hexagonal GaO3Y in P63cm / HSE06 / theoretical Eg^dir: 4.77 eV / bandgap calculated with spin–orbit coupling (SOC): 4.75 eV / density: 5.60 g/cm³ / energy above the convex hull of competing phases: 34 meV/atom
Cs3(CO3)Cl in Pnma / HSE06 / theoretical Eg^dir: 4.42 eV / bandgap calculated with spin–orbit coupling (SOC): 4.42 eV
SrSiF6 in Fm-3m / HSE06 / theoretical Eg^dir: 9.36 eV / bandgap calculated with spin–orbit coupling (SOC): 9.35 eV
AgGaS5Zn3 in P1 / HSE06 / theoretical Eg^dir: 2.91 eV
CdSbP in C2 / HSE06 / theoretical Eg^dir: 1.36 eV
Bi2MgTe4 in R-3m / HSE06 / theoretical Eg^dir: 1.18 eV / bandgap calculated with spin–orbit coupling (SOC): 0.12 eV
Cu2SiTe3 in Cc / HSE06 / theoretical Eg^dir: 1.00 eV / bandgap calculated with spin–orbit coupling (SOC): 0.68 eV
BaBrCl in P4/nmm / HSE06 / theoretical Eg^dir: 5.41 eV
Br4GeMn in C2/m / HSE06 / theoretical Eg^dir: 3.82 eV
lithium gadolinium molybdate in P2/c / HSE06 / theoretical Eg^dir: 4.43 eV
CdSb4Se7 in C2/m / HSE06 / theoretical Eg^dir: 0.68 eV / bandgap calculated with spin–orbit coupling (SOC): 0.55 eV
cubic perovskite barium stannate / HSE06 / theoretical Eg^dir: 2.93 eV / bandgap calculated with spin–orbit coupling (SOC): 2.49 eV; vs experiment: smallest direct gap = 3.1 eV (cubic perovskite, single crystal, optical transmission), band gap = 2.95 eV (cubic perovskite, single crystal, optical transmission)